We ran DFT-PBEsol on MnP-type PdGe (Pnma) and found that its V/N is 15.8 Å³/atom. Experiment gives it a volume of 15.75 Å³/atom (diffraction).

We ran revTPSS on Cs2PtSb2 (Cmcm) and found that its CBM effective mass is 0.30 m₀.

When BeCu2PbSe4 (C2) is calculated with DFT (r2SCAN), the calculated density is 6.123 g/cm^3 and the average nearest-neighbor distance ⟨dNN⟩ is 2.356 angstrom.

We ran PBEsol+SOC on FePt2Zn (P4/mmm) (+2.4% biaxial (001) strain at constant perpendicular cell length) and found that its mean density of states in a window of roughly ±0.2 eV centred on EF is 0.519 states/eV per atom, its maximum site-projected spin moment is 3.017 μB and its largest single-atom μ_orb (magnitude) is 0.067 μB.

We ran WC on FeNiP (P-62m) (on the lattice of FeNiAs) and found that its mean density of states in a window of roughly ±0.2 eV centred on EF is 0.875 states/eV per atom, its DOS spin polarization near EF is -47.32 % and its maximum site-projected spin moment is 1.661 μB.

We ran DFT (r2SCAN) on lithium selenogallate (P-4m2) (remark: doubtful) and found that its mh* (harmonic average over directions) is 0.523 m₀.

We ran r2SCAN+D3(BJ) on C12H6Te6 (C2/c) (remark: doubtful) and found that its cell parameter along the b axis is 9.124 angstrom.

When PtCoGeSi (P4mm) (lattice parameters set to PtTiGeSi values) is calculated with hybrid DFT (HSE06), the magnetic moment per atom is 0.30 μB/atom.

We ran GAM on Ti6IrCo (I4/mmm) ([110]–[001] shear strain: +6.75%) and found that its mean density of states in a window of roughly ±0.2 eV centred on EF is 1.182 states/eV per atom, its DOS spin polarization near EF is -1.35 % and its maximum site-projected spin moment is 1.143 μB.

When Fe5Si (P-3m1) (+1% biaxial strain parallel to (0001)) is calculated with PET-OMat-S (machine-learned potential), the strain-induced change in total energy is 2.677 meV/atom and the average in-plane normal stress (+ tensile, − compressive) is 3.773 GPa.

We ran DFT-PBEsol on Pd2Au3AgIn3 (P-62m) (external pressure of 2.5 GPa) and found that its V/N is 17.4 Å³/atom.

We ran DFT-PBEsol on CdHgZnTe3 (P3m1) and found that its c44 is 14.19 GPa, its Voigt-Reuss-Hill Poisson ratio ν_VRH is 0.336, its longitudinal wave speed cL in a polycrystal is 3.155 km s⁻¹, its speed of sound (shear waves, polycrystal) is 1.567 km s⁻¹ and its θD^el is 164.6 K.

We ran PBEsol+DMFT on HfZrMoS6 (P312) and found that its maximum PM-phase persistent d-shell moment is 1.216 μB and its largest equal-time local magnetic moment of any d shell is 2.078 μB.

When C7H5Br2NO2 (P-1) is calculated with r2SCAN+rVV10 (remark: doubtful), the CBM effective mass is 5.29 m₀.

When Pb4SSe3 (C2/m) is calculated with hybrid DFT (HSE06), the theoretical bandgap energy is 0.84 eV.

We ran DFT (r2SCAN) on CsRbCu2F6 (I422) (at 6 GPa) (remark: doubtful) and found that its cell length a is 5.845 angstrom, its length of lattice vector c is 7.898 angstrom, its average nearest-neighbor distance ⟨dNN⟩ is 2.099 angstrom, its shortest Cu–X distance (X in the first shell) is 1.886 angstrom and its largest Cu–ligand distance in the first coordination shell is 1.974 angstrom.